- SnBaTeO<sub>6</sub> [P312, no. 149]: HSE06 calculated smallest valence-to-conduction band separation at the same k-point 4.65 eV
- LiTa3O8 [P21/c]: HSE06 calculated smallest valence-to-conduction band separation at the same k-point 5.32 eV
- Ga<sub>2</sub>CaI<sub>6</sub> [P4<sub>2</sub>/m, no. 84]: r²SCAN+rVV10 calculated smallest valence-to-conduction band separation at the same k-point 2.88 eV
- Ti<sub>3</sub>CaSr<sub>2</sub>O<sub>9</sub> [P4/mmm, no. 123]: HSE06 calculated smallest valence-to-conduction band separation at the same k-point 3.79 eV, calculated band gap including spin-orbit coupling 3.36 eV
- In2O3 [Pbcn]: HSE06 calculated smallest valence-to-conduction band separation at the same k-point 2.48 eV; vs measured: In2O3 (cubic bixbyite, Ia-3): band gap = 2.7 eV (single crystal, photoemission)
- ottemannite Sn2S3 [Pnma]: HSE06+D3 calculated smallest valence-to-conduction band separation at the same k-point 1.11 eV, calculated band gap including spin-orbit coupling 1.05 eV, ρ 4.97 g/cm³, decomposition energy (negative if stable) 2 meV per atom; vs measured: band gap = 1.1 eV (single crystal, XPS and inverse photoemission), density = 4.806 g/cm³ (ottemannite, calculated from X-ray cell)
- MoRu<sub>3</sub>Ba<sub>12</sub>O<sub>28</sub> [P1, no. 1]: HSE06 calculated smallest valence-to-conduction band separation at the same k-point 0.53 eV
- TiCuF<sub>6</sub> [P-1, no. 2]: HSE06 calculated smallest valence-to-conduction band separation at the same k-point 4.72 eV, ρ 3.29 g/cm³, decomposition energy (negative if stable) -32 meV per atom
- Al<sub>2</sub>CuLiTe<sub>4</sub> [I-4, no. 82]: HSE06 calculated smallest valence-to-conduction band separation at the same k-point 2.55 eV
- RuK<sub>2</sub>ONBr<sub>5</sub> [Pnma, no. 62]: HSE06 calculated smallest valence-to-conduction band separation at the same k-point 3.11 eV
- MoGaO<sub>3</sub> [P2<sub>1</sub>/m, no. 11]: r²SCAN+U+rVV10 calculated smallest valence-to-conduction band separation at the same k-point 2.25 eV
- Zn<sub>2</sub>MgSe<sub>3</sub> [Cc, no. 9]: HSE06 calculated smallest valence-to-conduction band separation at the same k-point 2.79 eV
- TaCuTeO<sub>6</sub> [C2/m, no. 12], non-spin-polarized: HSE06 calculated smallest valence-to-conduction band separation at the same k-point 1.13 eV, ρ 6.60 g/cm³
- BeCaO<sub>2</sub> [I-42d, no. 122]: HSE06 calculated smallest valence-to-conduction band separation at the same k-point 6.74 eV, ρ 3.33 g/cm³, decomposition energy (negative if stable) 189 meV per atom
- Sr2La8ZrSi5O26 [P1]: HSE06 calculated smallest valence-to-conduction band separation at the same k-point 5.90 eV, calculated band gap including spin-orbit coupling 5.90 eV
- Ga<sub>3</sub>InN<sub>4</sub> [Cm, no. 8]: HSE06 calculated smallest valence-to-conduction band separation at the same k-point 2.18 eV, calculated band gap including spin-orbit coupling 2.18 eV; vs measured: In0.25Ga0.75N (alloy, wurtzite, P63mc): band gap = 2.71 eV (film, spectroscopic ellipsometry); Ga3InN4 (alloy, P63mc): band gap = 2.55 eV (film, 105 nm, 295 K, optical transmission)
- Zr3GeO8 [I-42m]: r²SCANh calculated smallest valence-to-conduction band separation at the same k-point 5.72 eV, ρ 6.02 g/cm³, decomposition energy (negative if stable) 3 meV per atom
- GeF3 [Fm-3m]: HSE06 calculated smallest valence-to-conduction band separation at the same k-point 5.81 eV, calculated band gap including spin-orbit coupling 5.15 eV
- CdZn2Se2S [Cmc21]: HSE06 calculated smallest valence-to-conduction band separation at the same k-point 2.37 eV, calculated band gap including spin-orbit coupling 2.28 eV
- HfBa<sub>2</sub>O<sub>4</sub> [I4/mmm, no. 139]: r²SCAN calculated smallest valence-to-conduction band separation at the same k-point 4.04 eV
- Ga<sub>5</sub>Sc<sub>3</sub>O<sub>12</sub> [Cm, no. 8]: HSE06 calculated smallest valence-to-conduction band separation at the same k-point 4.87 eV, calculated band gap including spin-orbit coupling 4.86 eV
- Ti<sub>2</sub>In<sub>2</sub>O<sub>7</sub> [C2/m, no. 12]: HSE06 calculated smallest valence-to-conduction band separation at the same k-point 4.86 eV
- orthorhombic ZnGeN<sub>2</sub> [Pna2<sub>1</sub>, no. 33]: HSE06 calculated smallest valence-to-conduction band separation at the same k-point 3.25 eV; vs measured: band gap = 3.4 eV (direct)
- HfY<sub>2</sub>O<sub>5</sub> [Cmcm, no. 63]: HSE06 calculated smallest valence-to-conduction band separation at the same k-point 5.96 eV, ρ 5.87 g/cm³, decomposition energy (negative if stable) 30 meV per atom
- Nb<sub>3</sub>CuO<sub>8</sub> [P2<sub>1</sub>/c, no. 14]: r²SCANh calculated smallest valence-to-conduction band separation at the same k-point 1.61 eV, calculated band gap including spin-orbit coupling 1.53 eV, ρ 5.63 g/cm³, decomposition energy (negative if stable) 18 meV per atom; vs measured: smallest direct gap = 1.45 eV (powder, optical absorption edge), band gap = 1.27 eV (powder, optical absorption edge)
- Na<sub>4</sub>OBr<sub>2</sub> [I4/mmm, no. 139]: HSE06 calculated smallest valence-to-conduction band separation at the same k-point 3.51 eV
- In<sub>20</sub>Bi<sub>11</sub>SbSe<sub>48</sub> [F222, no. 22]: HSEsol calculated smallest valence-to-conduction band separation at the same k-point 1.77 eV, calculated band gap including spin-orbit coupling 1.37 eV, ρ 6.38 g/cm³, decomposition energy (negative if stable) 89 meV per atom
- CdSbP [C2]: HSE06+D3 calculated smallest valence-to-conduction band separation at the same k-point 1.52 eV, calculated band gap including spin-orbit coupling 0.68 eV, ρ 5.88 g/cm³, decomposition energy (negative if stable) 73 meV per atom
- ZnSmCsTe<sub>3</sub> [Cmcm, no. 63]: HSE06 (remark: 4f levels left out) calculated smallest valence-to-conduction band separation at the same k-point 2.07 eV, calculated band gap including spin-orbit coupling 1.79 eV
- In<sub>4</sub>CdSb<sub>4</sub>S [Cm, no. 8]: HSE06 calculated smallest valence-to-conduction band separation at the same k-point 0.47 eV, calculated band gap including spin-orbit coupling 0.31 eV
- Sr3Ta2O8 [C2/c]: HSE06 calculated smallest valence-to-conduction band separation at the same k-point 5.67 eV, ρ 6.28 g/cm³, decomposition energy (negative if stable) 48 meV per atom
- NbScO<sub>4</sub> [Cmc2<sub>1</sub>, no. 36]: HSE06 calculated smallest valence-to-conduction band separation at the same k-point 4.56 eV, calculated band gap including spin-orbit coupling 4.56 eV; vs measured: NbScO4 (monoclinic wolframite-type, P2/c): band gap = 4.8 eV (powder, UV-vis diffuse reflectance)